Within r²SCAN+rVV10, double perovskite Ba2NiMoO6 (Fm-3m) is found to have a largest local moment of 1.66 μB, a J_s of 0.00 T and a ferromagnetic stabilization energy relative to the lowest competing magnetic order of -28 meV per magnetic atom. As measured, Ba2NiMoO6 (Fm-3m) has an ordered moment of 2.04 μB (for Ni, neutron powder diffraction). Within r²SCAN+rVV10, cubic Laves phase LaAl2 (Fd-3m) is found to have a net magnetic moment μ of 0.00 μ_B/atom. Within G0W0 from r²SCAN (with r²SCAN's spin-orbit coupling added), the calcium tantalum oxide Ca4Ta2O9 (P-3c1) is found to have a calculated lowest direct G₀W₀ quasiparticle gap including SOC of 6.99 eV and a calculated minimum direct gap minus fundamental gap from G0W0 with spin-orbit coupling of 0.00 eV. The (11-2) facet of hafnium titanium oxide HfTi3O8 (P-1) was studied in DFT (r2SCAN) (remark: perhaps lowered by a distortion), where its surface formation energy equals 0.98 J/m2. Within r²SCAN+rVV10, the (-111) surface of AgFeCl5 (C2/c) is found to have a surface formation energy of 0.19 J/m2. Within hybrid DFT (HSE06), the cadmium platinum oxide CdPt3O6 (Cmmm) (temperature: 300) is found to have a highest principal lattice thermal conductivity at room temperature from the Peierls–Boltzmann equation with the HSE06 hybrid functional of 57.37 W/m-K, a mean lattice contribution to the thermal conductivity at room temperature with all elements monoisotopic (Boltzmann equation, HSE06) of 45.32 W/m-K, a HSE06-BTE ratio of four-phonon to total scattering for heat-conducting modes at room temperature of 6.8 %, a phonon mean free path at 50% cumulative lattice thermal conductivity at room temperature (BTE, HSE06) of 190.5 nm, a κ_ph(300 K) along a from HSE06 Boltzmann transport calculations of 42.26 W/m-K and a HSE06 phonon thermal conductivity in the b direction at room temperature from Boltzmann transport theory of 32.67 W/m-K. Within HSE06+D3, the yttrium molybdenum oxide YMoO3 (Pnma) is found to have a calculated E_g (direct) of 2.57 eV and a crystallographic density D_x of 6.57 g/cm3. Sn4SiS6 (Cc) was studied in AMSET (on r²SCAN's bands), where its electron drift mobility in the photodiode equals 19.1 cm2/V·s and its μ_h (photodiode) equals 2.1 cm2/V·s. Within r²SCAN+DMFT at 600 K with J = 0.68 eV and a fixed double counting, the Fe-Ga compound Fe5Ga3 (I4/mmm) (j: 0.68, double counting: fixed, bands: r2scan, kelvin: 600) is found to have a relative resistivity variation (assumed scattering rate 1/τ → 0.1/τ) of 18 %, a S²σ (paramagnetic, DMFT, T = 600 K) of 1.4 μW/(cm K²) and an electronic contribution to the thermal conductivity of the paramagnetic phase at 600 K (DMFT) of 11.5 W/m-K. the zirconium nitride Zr5N4 (I4/m) was studied in anisotropic Eliashberg theory in r²SCAN, where its superconducting transition temperature from anisotropic Eliashberg theory with the r2SCAN functional equals 13.2 K. Within DFT (r2SCAN), the (302) facet of barium lanthanum oxide BaLa2O4 (Pnma) is found to have a surface formation energy of 0.83 J/m2. D023 HfAl3 (I4/mmm) was studied in rev-vdW-DF2, where its volume equals 17.0 Å³ per atom. a LiBC(0001) slab (P6_3/mmc) was studied in DFT (r2SCAN), where its work function equals 1.52 eV. Ba2LaO3 (Immm) was studied in r²SCAN with the coupling to phonons, where its linear specific heat coefficient γ_el (r2SCAN, incl. any SOC correction) equals 5.46 mJ/(mol K²). Within r²SCAN with independent particles and HSE06's gap, InO(OH) (Pmn2_1) is found to have an Abbe number V_d of 35.1, a spread in the absorption edge across light polarizations of 0.39 eV, an ε_∞ (IPA) of 3.53, a theoretical maximum solar cell efficiency for a film 500 nm thick of 0.3 % and an optical absorption coefficient α at 589 nm of 0.00 per μm. CuGe12Si16P3 (P1) was studied in DFT (r2SCAN), where its ΔE_f equals 0.02 eV/atom.